Task: estimate the MACE-MPA-0 (machine-learned potential) result for Sn3PbO8 (Pm) (+2% biaxial strain in the (001) plane).
Answer: volume per atom 12.8 Å^3/atom

Q: What does MACE-MPA-0 (machine-learned potential) give for lithium tantalate (LiTaO₃) (Fd3̄m)?
A: The volume per atom is 14.2 Å^3/atom.
Measurements on LiTaO3 (R3c) find a volume of 10.56 Å³/atom (diffraction).